First-principles data

Formula & Symmetry & measured & Functional & Remark & Result \\
\hline
CrN & P6$_3$/mmc & - & HSE06 hybrid DFT & - & calculated least direct gap 2.46 eV \\
Mg4ZnS5 & R3m & - & HSE06 hybrid DFT & - & calculated least direct gap 3.90 eV; density 2.42 g/cm³; energy above competing phases 23 meV/atom \\
Sr$_6$AuAl$_7$O$_{16}$ & I-42d & - & HSE06 hybrid DFT & - & calculated least direct gap 3.53 eV \\
SrHfO$_3$ & Pnma & SrHfO3 (Pnma): band gap = 6.1 eV (film, spectroscopic ellipsometry) & HSE06 hybrid DFT & - & calculated least direct gap 5.85 eV \\
PbLaCoRuO$_6$ & Pc & - & HSE06 hybrid DFT & - & calculated least direct gap 1.77 eV \\
CaPtO$_2$ & C2/m & - & HSE06 hybrid DFT & - & calculated least direct gap 3.75 eV \\
Ag2MgSiTe4 & I-4 & - & HSE06 hybrid DFT & - & calculated least direct gap 1.78 eV \\
NaGaGeSi2As2 & R3m, rhombohedral & - & HSE06 hybrid DFT & - & calculated least direct gap 0.38 eV \\
Ga$_3$OCl$_4$ & P-1 & - & HSE06 hybrid DFT & - & calculated least direct gap 4.54 eV \\
zinc-blende GaP & F-43m & smallest direct gap = 2.78 eV (zincblende, 300 K, at zone centre) & r2SCAN meta-GGA & - & calculated least direct gap 2.36 eV \\
AlSiCN & R3m & - & HSE06 hybrid DFT & - & calculated least direct gap 3.47 eV \\
BaGe$_2$O$_5$ & Pbam & - & HSE06 hybrid DFT & - & calculated least direct gap 3.44 eV; density 5.99 g/cm³; energy above competing phases 207 meV/atom \\
AlTiNbO$_6$ & P4$_2$nm & - & HSE06 hybrid DFT & - & calculated least direct gap 3.58 eV; calculated band gap with spin-orbit coupling 3.58 eV; density 4.75 g/cm³; energy above competing phases 55 meV/atom \\
Li$_2$MnF$_6$ & R3 & - & r2SCAN+U & - & calculated least direct gap 3.77 eV \\
LiMgZnPS & P3m1 & - & DFT (PBEsol) & - & calculated least direct gap 1.91 eV \\
Y2AgBiAl2Ti2O12 & P1 & - & MS2 & - & calculated least direct gap 2.01 eV \\
Dy$_6$H$_8$S$_5$ & R-3m & - & HSE06 hybrid DFT & 4f levels left out & calculated least direct gap 1.91 eV \\
Hg$_8$Mo$_3$O$_{13}$ & P2/c & - & HSE06 hybrid DFT & - & calculated least direct gap 2.29 eV; calculated band gap with spin-orbit coupling 2.10 eV \\
Cs5NiO2(O2)2 & P-1 & - & r2SCAN+U & - & calculated least direct gap 0.40 eV; calculated band gap with spin-orbit coupling 0.26 eV \\
Er$_2$W$_3$O$_{12}$ & Ia-3d & - & PBE0 & 4f levels left out & calculated least direct gap 7.04 eV \\
Si$_3$F$_{10}$ & P-1 & - & HSE06 hybrid DFT & - & calculated least direct gap 2.94 eV; density 1.87 g/cm³; energy above competing phases 57 meV/atom \\
Li$_2$Ti$_3$Pt$_2$CuAl$_3$ & Imm2 & - & B3LYP & - & calculated least direct gap 1.25 eV; density 6.86 g/cm³ \\
Ga$_3$VO$_7$ & R3m & - & HSE06 hybrid DFT & - & calculated least direct gap 5.02 eV \\
WSiO$_5$ & C2/c & - & r2SCANh & - & calculated least direct gap 3.71 eV; calculated band gap with spin-orbit coupling 3.65 eV; density 5.54 g/cm³; energy above competing phases 67 meV/atom \\
PbBi$_4$Ta$_2$O$_{11}$Te & P2/c & - & HSE06 hybrid DFT & - & calculated least direct gap 1.97 eV \\
CdPtTe2Cl2 & #164 & - & HSE06 hybrid DFT & - & calculated least direct gap 1.30 eV \\
Ba$_2$SiSb$_4$ & C2/m & - & HSE06 hybrid DFT & - & calculated least direct gap 0.14 eV \\
BaMg2Cd2Te5 & P-4m2 & - & r2SCAN meta-GGA & - & calculated least direct gap 1.77 eV \\
CaPt$_3$O$_6$ & Immm & - & HSE06 hybrid DFT & - & calculated least direct gap 0.61 eV \\
Li$_2$SrS$_2$ & Pnma & - & HSE06+D3 & - & calculated least direct gap 3.78 eV; density 3.08 g/cm³; energy above competing phases 49 meV/atom \\
Re2SeS3 & P-1 & - & HSE06 hybrid DFT & - & calculated least direct gap 1.49 eV \\
Pb2Mn3O8 & P213 & - & r2SCAN meta-GGA & - & calculated least direct gap 1.92 eV; calculated band gap with spin-orbit coupling 1.82 eV \\